DFT results

crystal; space group; system; theory; cell volume per atom [A^3/atom]; observed
paraelectric LiNbO3; -; -; GGA-PBEsol; 10.6; volume 10.29 Å³/atom (diffraction)
Ba2TaHfO6; P4/mmm; -; MACE-MPA-0 (machine-learned potential); 14.5; -
InGa3Al2N6; Cm; -; r²SCAN; 11.7; -
hcp Al; -; -; EAM (force field); 17.1; Al (Fm-3m): volume 16.60 Å³/atom (diffraction)
KInSe2; I-42d; +2% biaxial strain in the (001) plane; PET-OMat-S (machine-learned potential); 34.7; unstrained KInSe2 (C2/c): volume 31.17 Å³/atom (diffraction)
NaBaBi; P-62m; +2.25% biaxial strain in the (0001) plane; SevenNet-0 (machine-learned potential); 39.4; unstrained NaBaBi (P-62m): volume 36.16 Å³/atom (diffraction)
Cd2Co3O5; I-4m2; -; PET-OMat-S (machine-learned potential); 14.0; -
ordered In0.25Ga0.75N; P-6m2; -; GGA-PBE; 12.7; -
Na2SeO4; Fddd; +0.8% uniaxial strain along [001]; GGA-PBE; 14.7; unstrained Na2SeO4 (Fddd): volume 13.94 Å³/atom (diffraction)
Rh; Fm-3m; -; GGA-PBEsol; 13.5; volume 13.75 Å³/atom (diffraction)
B2 CoAl; Pm-3m; -; SCAN; 11.2; -
Ti3MoAl8; Imm2; +1.5% biaxial strain in the (001) plane; r²SCAN; 15.8; -